Simulation summary

Nb2B3 in Cmcm, dilute Co solute | r²SCAN | heat of solution of Co 0.42 eV | heat of solution of Co at saturation 0.58 eV | change of volume by one atom of Co 6.7 Å³
Sr7Al12MoO24Se2 in #8 | r²SCAN | density 3.28 g/cm³ | energy above competing phases 84 meV/atom | cohesive energy 6.01 eV/atom
CrRh5 in #12 | r²SCAN | magnetic moment 0.20 μB per atom
trirutile-type magnesium ditantalate | a hybrid's calculation of manganese's light (HSE06 ΔSCF on r2SCAN+U's structure, scaled to measurement) | energy of Mn²⁺'s emission 1.714 eV